Computed values

Task: estimate the r2SCAN result for the Co13Pt3 (20-21) surface [P-6m2].
Answer: surface energy 2.3 J/m²

Task: estimate the r2SCAN+U result for TaVO4 [I41md].
Answer: volume 11 Å³ per atom

Task: estimate the rev-vdW-DF2 result for vulcanite CuTe [Pmmn].
Answer: formation energy 0.0 eV per atom
Experiment gives it a formation enthalpy of -6 kcal/mol (298 K).

Task: estimate the r2SCAN+rVV10 result for the ScZr2N3 (105) surface [Immm].
Answer: work function 2.1 eV

Q: What does r2SCAN give for the (10-17) surface of Y2Al3Si [R-3m]?
A: The work function is 3.3 eV.

Q: What does r2SCAN+rVV10 give for the S2O5F2 (212) surface [P-421c]?
A: The surface energy is 0.1 J/m².

Task: estimate the r2SCAN+rVV10 result for KSbSe2 [P-1].
Answer: formation energy -0.8 eV per atom

Q: What does r2SCAN give for Ti4N5 [I4/m]?
A: The surface energy of the lowest termination of the easiest face at the N-rich limit is 1.07 J/m² and the work function of the lowest termination of the easiest face at the N-rich limit is 3.46 eV.

Task: estimate the HSE06 result for BiAuO2 [P21/m].
Answer: net magnetic moment 0.0 μB per atom

Q: What does r2SCAN give for Ti6C2O [P42/mnm]?
A: The surface energy of the lowest termination of the easiest face is 2.18 J/m² and the work function of the lowest termination of the easiest face is 3.83 eV.

Task: estimate the r2SCAN result for the RhCuBe2 (111) surface [P4/mmm].
Answer: surface energy 2.2 J/m²

Q: What does r2SCAN give for IrBe [Pm-3m]?
A: The density is 15.48 g/cm³, the energy above competing phases is -121 meV/atom, the cohesive energy is 6.04 eV/atom and the states at Fermi level is 0.57 per eV per atom.

Task: estimate the PBEsol result for the Sc3Se2S2 (201) surface [C2/m].
Answer: work function 4.2 eV

Task: estimate the r2SCAN result for the Ca2MgCu2 (201) surface [C2/c].
Answer: surface energy 0.8 J/m²

Task: estimate the PBEsol result for the orthorhombic Pt3Si (011) surface.
Answer: surface energy 1.7 J/m²

Q: What does HSEsol give for ordered Mg0.25Cd0.75Te [P-43m]?
A: The theoretical band gap is 1.9 eV.

Q: What does r2SCAN give for Y2MoO6 [P212121]?
A: The volume is 13 Å³ per atom.
Experiment gives Y2MoO6 (C2/c) a volume of 12.70 Å³/atom (diffraction).

Q: What does DD-r2SCANH with spin-orbit coupling give for stannite Cu2CdSiTe4 [I-42m]?
A: The theoretical band gap is 1.0 eV.

Task: estimate the LDA result for the A15 Nb3Te (110) surface.
Answer: surface energy 1.9 J/m²

Q: What does r2SCAN give for FeCoSi [Pnma]?
A: The net magnetic moment is 1.1 μB per atom.

Task: estimate the r2SCAN result for BaPtP [P213].
Answer: formation energy -1.3 eV per atom

Task: estimate the G0W0 with spin-orbit coupling result for Bi4Si3O12 [I-43d].
Answer: theoretical band gap 5.5 eV
When it is measured, the optical gap is 4.35 eV (single crystal, transmission cut-off wavelength).

Q: What does r2SCAN give for the Mg9Ge5 (11-23) surface [P63/m] (remark: on (11−23), C next to Mg, H to Ge)?
A: The energy of CH4's fragments side by side in r2SCAN is -0.22 eV.

Task: estimate the DD-r2SCANH with spin-orbit coupling result for Lu3TaO7 [C2221].
Answer: theoretical band gap 5.9 eV

Task: estimate the r2SCAN+rVV10 result for Zn3Te2Se [Imm2].
Answer: shear modulus 27 GPa and Young's modulus 69 GPa

Task: estimate the r2SCAN result for Y3Pt4Ge6 [P21/m].
Answer: volume 19 Å³ per atom

Task: estimate the RPBE result for the Lu2CoAl4Si2 (001) surface [I4/mmm].
Answer: adsorption energy of H by RPBE -0.06 eV

Q: What does r2SCAN give for the Hf3CoGe3 (10-1) surface [C2/m] (no spin)?
A: The surface energy is 1.8 J/m².

Task: estimate the an optimally tuned hybrid with spin-orbit coupling result for ZnSnC8O8N12H20Cl4 [P-1].
Answer: theoretical band gap 6.2 eV

Task: estimate the r2SCAN result for Nd2AlGe2As4 [C2/m].
Answer: formation energy -0.5 eV per atom

Task: estimate the r2SCAN result for Ba2Ag5Al5 [Cmmm].
Answer: formation energy -0.2 eV per atom

Q: What does r2SCAN give for Ag18RuN6Se5O18 [P3]?
A: The density is 6.53 g/cm³, the energy above competing phases is 338 meV/atom and the cohesive energy is 3.23 eV/atom.